First-principles data

Compound; Space group; Theory; Result; measured
tetragonal C4H20FO4P; I41/a; r²SCAN+rVV10; "gap slope with pressure 188 meV/GPa; computed gap slope with log volume -3.54 eV; computed least direct gap slope with log volume -3.89 eV; hydrostatic bulk modulus 18.9 GPa"; -
monoclinic C10H5Ag2N3O4; Cc; r²SCAN+rVV10; "gap slope with pressure -61.5 meV/GPa; computed gap slope with log volume 1.09 eV; computed least direct gap slope with log volume 0.24 eV; hydrostatic bulk modulus 17.8 GPa"; -
monoclinic Mg2TaPt3Sb3; Cc; r2SCAN; "gap slope with pressure 45.4 meV/GPa; computed gap slope with log volume -5.53 eV; computed least direct gap slope with log volume -5.53 eV; hydrostatic bulk modulus 122 GPa"; -
orthorhombic CuInS2; Pnma; r2SCAN; "gap slope with pressure 65.5 meV/GPa; computed gap slope with log volume -5.04 eV; computed least direct gap slope with log volume -5.04 eV; hydrostatic bulk modulus 76.9 GPa"; CuInS2 (I-42d): bulk modulus 75 GPa
monoclinic LaBi3Mn8O20; Pm; r²SCAN+U; "gap slope with pressure -2.8 meV/GPa; computed gap slope with log volume 0.40 eV; computed least direct gap slope with log volume -0.16 eV; log moment slope with log volume 0.31; hydrostatic bulk modulus 141 GPa"; -
monoclinic Sr9Cu2Zn4O14; C2/m; r2SCAN; "gap slope with pressure 41.7 meV/GPa; computed gap slope with log volume -3.85 eV; computed least direct gap slope with log volume -3.85 eV; hydrostatic bulk modulus 92.4 GPa"; -
tetragonal CoGa2O4; P4122; r²SCAN+U; "gap slope with pressure 25.0 meV/GPa; computed gap slope with log volume -5.19 eV; computed least direct gap slope with log volume -5.19 eV; log moment slope with log volume 0.04; hydrostatic bulk modulus 207 GPa"; -
K3NaMo2O8; C2/c; r2SCAN; "gap slope with pressure -34.2 meV/GPa; computed gap slope with log volume 1.02 eV; computed least direct gap slope with log volume 0.62 eV; hydrostatic bulk modulus 29.8 GPa"; -